Calculated properties

crystal  symmetry  system  measured  method  remark  result
PuGe2  C2/c  -  PuGe2 (I41/amd): volume = 19.36 Å³/atom (diffraction)  DFT-PBEsol  -  mean atomic volume 20 A^3/atom
ordered Mg0.6Hg0.4S0.2Te0.8  No. 160  -  -  hybrid DFT (HSE06)  -  computed electronic band gap 1.2 eV
TiAl3Cu12 intermetallic  No. 42  +1% uniaxial strain along [100], other dimensions held  -  DFT (r2SCAN)  -  computed electronic band gap 0.0 eV
PdPtAgZn intermetallic  No. 139  -  -  DFT (r2SCAN)  -  E_form -0.4 eV per atom
zinc sulfide (ZnS)  No. 156  +1% biaxial strain in the (10-10) plane  unstrained ZnS (phase not stated): hole mass = 0.57 m_e (average weighted mass)  DFT-PBEsol  -  hole effective mass (harmonic mean over directions) 0.410 m0; E(ε) − E(0) 1.363 meV per atom; average of the two in-plane principal stresses (tension taken as positive) 1.372 GPa
H4MnAs3NS6  R3  +2.25% biaxial strain in the (0001) plane, other dimensions held  -  r2SCAN0  -  magnetization M 0.3 μB per atom
potassium barium phosphide (KBaP)  No. 216  -  -  LAK  doubtful  hole effective mass (harmonic mean over directions) 1.395 m0
Sc4Po3Te  No. 221  -  -  PET-MAD-S 1.6 (machine-learned potential)  -  speed of sound (longitudinal, polycrystalline) 3.522 km/s; transverse wave speed c_T in a polycrystalline solid 1.792 km/s; Debye temperature from elastic wave velocities 199.1 K
Ni2Cu5 intermetallic  No. 15  -  -  SevenNet-l3i5 (machine-learned potential)  -  E_form 0.0 eV per atom
Zr2CrMnCo2 intermetallic  No. 63  -  -  DFT-PBEsol  doubtful; without LO-TO splitting  highest Γ-point phonon frequency 301 1/cm
Ti5Co3 intermetallic  No. 123  -  -  DFT (r2SCAN)  -  magnetization M 0.2 μB per atom
Mn4AgAl5 intermetallic  No. 123  -  -  DFT-PBEsol  -  mean atomic volume 13 A^3/atom
Sc2ZrIn intermetallic  No. 123  -  -  WC  -  E_form -0.3 eV per atom
MnRhPdGa intermetallic  No. 216  -  -  hybrid DFT (HSE06)  -  near-Fermi-level density of states (DOS, window half-width ≈ 0.2 eV) 0.241 states/eV per atom; spin polarisation in the vicinity of the Fermi level 39.25 %; maximum site-projected spin moment 4.245 μB
KBaSrO6At  No. 216  -  -  DFT-PBEsol  doubtful  hole effective mass (harmonic mean over directions) 1.964 m0
C6H6I2N2O  No. 2  -  -  r2SCAN+D3(BJ)  -  computed electronic band gap 2.3 eV
scandium titanium boride (ScTi2B6)  No. 191  on the lattice of ScV2B6  -  SevenNet-l3i5 (machine-learned potential)  -  shear modulus (VRH average) 201.2 GPa; Young's modulus (Voigt–Reuss–Hill average) 485.9 GPa; C11 589.8 GPa; C12 137.0 GPa; C13 171.6 GPa; C33 387.0 GPa
gallium gold oxide (Ga3AuO6)  No. 2  on the lattice of Sc3AuO6  -  DFT-PBEsol  doubtful  hole effective mass (harmonic mean over directions) 2.371 m0
Al2GeSe  No. 122  -  -  DFT (LDA)  -  computed minimum direct band gap 1.318 eV
IrPd2 intermetallic  No. 139  on the lattice of CoPd2  -  DFT-PBEsol  -  near-Fermi-level density of states (DOS, window half-width ≈ 0.2 eV) 1.490 states/eV per atom; ⟨v_F⟩ 3.799 10⁵ m/s; shear modulus (VRH average) 136.0 GPa; Young's modulus (Voigt–Reuss–Hill average) 364.2 GPa; C11 547.4 GPa; C12 261.4 GPa
rubidium potassium niobium oxide (Rb2KNb3O9)  No. 156  at 12 GPa  -  DFT-PBEsol  -  median photon energy of the optical transitions 5.494 eV
Si7Ge2Sn5  No. 160  at 3 GPa  -  GW (G₀W₀@r2SCAN)  -  computed minimum direct band gap 0.611 eV
cesium rubidium rhodium oxide (Cs2RbRhO6)  No. 225  -  -  PET-OMat-S (machine-learned potential)  -  mean atomic volume 21 A^3/atom
Li2Al2GeO6  No. 12  -  -  HSE06+BSE  -  ground-state direct-exciton binding energy 1.072 eV; E_X (lowest bright state) 6.027 eV; refractive index at λ = 589 nm from the Bethe–Salpeter equation 1.787